When a neutral Ca vacancy in CaLaPt4 (space group F-43m) (24-atom cell) is calculated with r²SCAN, the average outward displacement of the defect's nearest neighbors is -0.039 Å and the greatest distance moved by any host atom is 0.352 Å.
We ran HISS on the (001) face of Nb4SbSe8 (space group F-43m) (film thickness 10.6 Å) (remark: doubtful: it includes the strain energy of another functional's geometry) and found that its surface formation energy is 0.11 J m-2.
We ran HSE06 on Cu2CdSiS4 (space group Pmn21) and found that its a-axis length is 7.645 Å, its cell parameter along the b axis is 6.501 Å, its cell parameter along the c axis is 6.266 Å, its calculated density is 4.221 g/cc, its average distance from each atom to its closest neighbor is 2.232 Å and its average distance from S to its 4 nearest neighbors is 2.340 Å. Measurements on it find a = 7.609, b = 6.481, c = 6.249 Å (single crystal, 296 K, single-crystal XRD, on the paper's own axes) and a density of 4.27 g/cm³ (orthorhombic, X-ray density).
We ran BEEF-vdW on a substitutional cadmium impurity at the lanthanum site in T′-phase La2CuO4 (1 of 10 replaced) (remark: doubtful: it includes the strain energy of another functional's geometry) and found that its substitution energy is 8.25 eV.
When SrYZn2Ga2 (space group P-3m1) is calculated with WC, the DOS within ~0.4 eV of EF is 0.397 states/eV per atom.
We ran PET-OMat-S (machine-learned potential) on Mn3Fe3Ni4 (space group P4/mmm) and found that its ΔEf is -0.02 eV atom⁻¹.
When the (11-20) face of Au3Ag2In4 (space group P3m1) (film thickness 6.7 Å) is calculated with r²SCAN, the surface formation energy is 0.73 J m-2.
When the (110) face of V5Al4 (space group I4/mmm) (film thickness 6.1 Å) is calculated with HSE06, the work function φ is 4.58 eV.
When a 2D sheet of P (space group P-3m1) (3L) is calculated with LDA, the E_vac − E_VBM is 5.23 eV.
We ran r²SCAN on neutral oxygen in an interstitial position in YFe4Ni8 (space group C2/m) (periodic cell with 26 atoms) and found that its DOS within ~0.4 eV of EF is 0.706 states/eV per atom, its spin polarization near the Fermi level is -57.30 %, its total magnetization of the cell is 33.11 μB and its maximum spin magnetic moment on a single atom is 2.936 μB.
When NiPt3Ge2 (space group Pmc21) is calculated with LDA (remark: doubtful: it includes the strain energy of another functional's geometry), the ΔEf is -0.31 eV atom⁻¹.
When a neutral nitrogen vacancy (next to 1 Hf and 5 Ti) in HfTi2N3 (space group P4/nmm) (periodic cell with 48 atoms) is calculated with HSE12, the DOS within ~0.4 eV of EF is 0.300 states/eV per atom.
When a neutral Si interstitial in Ti5GeSi2 (space group Ama2) (32-atom cell, from the pure elements) is calculated with LDA (remark: doubtful: it includes the strain energy of another functional's geometry), the E_f is -1.07 eV.
We ran PBEsol on the (010) face of Tl3ClBr2 (space group Immm) (film thickness 13.0 Å) and found that its calculated Eg^dir is 2.516 eV.
We ran HSE06+D3(BJ) on a neutral Mo vacancy (site 1 of 3) in WMo3S2Te6 (space group Pm) (24-atom cell) and found that its DOS within ~0.4 eV of EF is 0.268 states/eV per atom.
We ran PET-OMat-S (machine-learned potential) on CoPt5Ni6 (space group Immm) and found that its minimum optical phonon frequency ω_min at the Γ point (imaginary modes negative) is 83.96 cm-1.
We ran r²SCAN+D3(BJ) on Pb substituting for Bi (site 2 of 3) in Bi3SbSe3Te3 (space group Cm) (1 in 9) and found that its substitution energy is -0.01 eV.
When the (110) face of AgCu3 (space group P4/mmm) (film thickness 9.5 Å) is calculated with BEEF-vdW (remark: doubtful), the work function φ is 4.61 eV.
When a neutral tin vacancy (site 4 of 4) in Au3Cu5Sn8 (space group P-3m1) (periodic cell with 48 atoms) is calculated with r²SCAN+SOC, the DOS within ~0.4 eV of EF is 0.334 states/eV per atom.
When the (11-20) surface of Ti4AlC2S (space group P-6m2) (7.8 Å film) is calculated with GAM, the DOS within ~0.2 eV of EF is 0.611 states/eV per atom.
When the (101) face of K2MnCl4Br2 (space group I4/mmm) (film thickness 17.0 Å) is calculated with r²SCAN+rVV10, the E_vac − E_VBM is 6.73 eV.
When a substitutional cadmium impurity at the manganese site in SrMnF5 (space group C2/c) (1 of 4 replaced) is calculated with CAM-B3LYP (remark: not the ground state; doubtful), the calculated widest band gap in the vicinity of the Fermi level is 6.478 eV.
We ran N12 on Hf2MoRu (space group P4/mmm) and found that its DOS within ~0.4 eV of EF is 0.917 states/eV per atom.
We ran r²SCAN+D3(BJ) on a 2D sheet of ZrTeSe4 (space group C2/m) (2L) and found that its directionally averaged hole effective mass (harmonic mean) is 0.225 m_0.